Q: What does GGA-PBE give for fcc Fe (Fm-3m) (remark: not the ground state)?
A: The C12 is 143.1 GPa, the C44 is 179.4 GPa and the maximum atom-resolved spin moment is 1.101 Bohr magnetons.
Measurements on it find a C12 of 122 GPa (γ (fcc), single crystal, 1428 K, adiabatic, approximate), a C44 of 77 GPa (γ (fcc), single crystal, 1428 K, adiabatic, approximate) and an ordered moment of 0.7 μB (γ, for Fe, neutron diffraction).

Task: estimate the r²SCAN result for CoP (P63/mmc).
Answer: density of states within about 0.2 eV of the Fermi energy 0.514 states/eV per atom and avg. Fermi velocity vF 5.460 10⁵ m/s

Q: What does GGA-PBEsol give for B11 TiCu (at a pressure of 5 GPa)?
A: The density of states within about 0.2 eV of the Fermi energy is 0.579 states/eV per atom, the avg. Fermi velocity vF is 3.952 10⁵ m/s and the Tm is 1282 K.
In the lab, TiCu (P4/nmm) at ambient pressure shows a melting point of 1258 K.

Task: estimate the GW (G0W0 from PBEsol) result for cubic LaAlO3 (Pm-3m) (+1.12% shear strain between [001] and [110]).
Answer: theoretical minimum direct band gap 4.988 eV
Experimentally, unstrained LaAlO3 (R-3c) has a band gap of 5.6 eV (single crystal, optical measurement).

Q: What does LDA give for orthorhombic KCoO2 (Cmme) ((001) biaxial strain, ε = +2%)?
A: The net magnetic moment μ is 0.0 μB/atom.

Q: What does SevenNet-0 (machine-learned potential) give for monoclinic K4AgAuBi2 (C2/m) ((100) biaxial strain, ε = -1%)?
A: The strain energy is 0.506 meV atom⁻¹ and the mean in-plane stress σ∥ (positive = tensile) is -0.229 GPa.

Q: What does GGA-PBE give for hexagonal SrAu2 (P6/mmm) ((0001) biaxial strain, ε = -1%)?
A: The density of states within about 0.2 eV of the Fermi energy is 0.331 states/eV per atom, the avg. Fermi velocity vF is 7.986 10⁵ m/s, the strain energy is 2.453 meV atom⁻¹ and the mean in-plane stress σ∥ (positive = tensile) is -1.382 GPa.

Task: estimate the PBE+D3 result for tetragonal MgZnO2 (I-42d) ((100) biaxial strain, ε = -0.5%).
Answer: V/N 12 Å³/atom

Q: What does r²SCAN give for rhombohedral SnSiO4 (R-3m) (at a pressure of 8 GPa)?
A: The length of lattice vector a is 5.627 Å, the c-axis length is 27.52 Å, the crystal density is 2.783 g/cc, the average nearest-neighbour interatomic distance is 1.650 Å, the shortest O–neighbor distance in the first coordination shell is 1.577 Å and the largest O–ligand distance in the first coordination shell is 1.868 Å.

Q: What does EAM (force field) give for trigonal Au2Cu (P-3m1) ((0001) biaxial strain, ε = -0.75%)?
A: The V/N is 15 Å³/atom.

Q: What does GGA-PBEsol give for trigonal ScCu2GaO4 (P-3m1) (+3% (0001) biaxial strain, out-of-plane dimension fixed)?
A: The conduction-band effective mass is 0.45 mₑ.

Q: What does LDA give for LaYAl2O6 (P-3m1)?
A: The V/N is 12 Å³/atom.